Simulation summary

At the HISS+SOC level, the (001) face of AuNa2RbO2 (space group Pnnm) (10.1 Å thick layer) shows a calculated band gap of 2.42 eV.
According to HSE06, the (10-11) face of Mg2BaP2O8 (space group P-3) (12.0 Å thick layer) has a calculated band gap of 5.93 eV.
According to LDA, the (110) face of NiTaHf2 (space group P4/mmm) (6.6 Å thick layer) has a calculated band gap of 0.00 eV.
According to LDA, the (10-10) surface of Cs2InBiI6 (space group R-3) (7.7 Å film) has a calculated band gap of 1.55 eV.
Experiment gives bulk IrHfGe (Pnma) a band gap of 0 eV (a metal, no gap). At the PBEsol level, the (11-20) face of IrHfGe (space group P63mc) (10.6 Å thick layer) shows a calculated band gap of 0.00 eV.
At the r²SCAN level, RhNiCoPdO6 (space group R3) shows a calculated band gap of 0.27 eV.
At the HSE12 level, CdZn2Co6Si3 (space group Cmmm) shows a calculated band gap of 0.00 eV.
At the SCAN+rVV10 level, the (110) surface of ScRh4 (space group I4/m) (8.6 Å film) shows a calculated band gap of 0.00 eV.
At the HISS+SOC level, a sheet of Ca2PbI6 (space group P-31m) (2 layers) shows a calculated band gap of 3.58 eV.
At the HSEsol level, a slab model of the (100) surface of Bi2CsF7 (≈7-Å-thick layer with the outermost F substituted by Br, indices in the ordered crystal's lattice basis) shows a calculated band gap of 4.36 eV.
At the HSE06 level, Al12Ru (space group Im-3) shows a calculated band gap of 0.00 eV.
According to HSE06, the (110) surface of La2AsSb (space group P4/mmm) (15.7 Å film) has a calculated band gap of 0.00 eV.